First-principles data

Crystal & Space group & Theory & Remark & Result & experimental value \\
\hline
MgNi$_{2}$Bi & Amm2 & r²SCAN+rVV10 & the magnetic order is undecided & largest atomic magnetic moment 0.43 μB; μ_0M_s 0.00 T; magnitude of the spin polarisation P at the Fermi energy 0.00 %; ferromagnetic stabilization energy relative to the lowest competing magnetic order 0.0 meV per magnetic atom & - \\
CaCr$_{2}$O$_{4}$ & Pmma & HSE06 & - & largest atomic magnetic moment 2.44 μB; μ_0M_s 0.00 T; ferromagnetic stabilization energy relative to the lowest competing magnetic order -49 meV per magnetic atom & CaCr2O4 (Pnma): ordered moment 2.88 μB (for Cr, 1.5 K, neutron powder diffraction) \\
YCr & Pbcm & r²SCAN & - & largest atomic magnetic moment 3.23 μB; μ_0M_s 0.16 T; magnitude of the spin polarisation P at the Fermi energy 5 % & - \\
LaMnN$_{2}$ & C2 & r²SCAN & - & largest atomic magnetic moment 3.07 μB; μ_0M_s 0.00 T; ferromagnetic stabilization energy relative to the lowest competing magnetic order -233 meV per magnetic atom & - \\
BiRu2O6 & P-31m & r²SCAN & - & largest atomic magnetic moment 1.29 μB; μ_0M_s 0.00 T; ferromagnetic stabilization energy relative to the lowest competing magnetic order -39 meV per magnetic atom & - \\
Cu$_{3}$NiO$_{6}$ & C2 & r²SCAN+U & - & largest atomic magnetic moment 1.46 μB; μ_0M_s 0.00 T & - \\
NaBa$_{2}$Fe$_{3}$O$_{7}$ & P-42$_{1}$m & r²SCAN+U & - & largest atomic magnetic moment 3.76 μB; μ_0M_s 0.00 T; ferromagnetic stabilization energy relative to the lowest competing magnetic order -145 meV per magnetic atom & - \\
NiGaSbS$_{4}$ & Pmc2$_{1}$ & r²SCAN+rVV10 & - & largest atomic magnetic moment 1.37 μB; μ_0M_s 0.00 T; ferromagnetic stabilization energy relative to the lowest competing magnetic order -24 meV per magnetic atom & - \\
monoclinic FeMoO₃ & C2/m & r²SCAN+U & - & largest atomic magnetic moment 3.71 μB; μ_0M_s 0.38 T; ferromagnetic stabilization energy relative to the lowest competing magnetic order -223 meV per magnetic atom & - \\
Sr3WCr2MnCu2 & P-3m1 & r²SCAN & - & largest atomic magnetic moment 2.95 μB; μ_0M_s 0.00 T; magnitude of the spin polarisation P at the Fermi energy 0.00 % & - \\
KLiMn$_{5}$Cu$_{2}$As$_{5}$ & P4/nmm & r²SCAN & - & largest atomic magnetic moment 3.96 μB; μ_0M_s 0.00 T; magnitude of the spin polarisation P at the Fermi energy 0.00 %; ferromagnetic stabilization energy relative to the lowest competing magnetic order -333 meV per magnetic atom & - \\
BiV$_{3}$O$_{6}$ & P2$_{1}$/c & r²SCAN+U+rVV10 & - & largest atomic magnetic moment 1.51 μB; μ_0M_s 0.00 T; ferromagnetic stabilization energy relative to the lowest competing magnetic order -26 meV per magnetic atom & - \\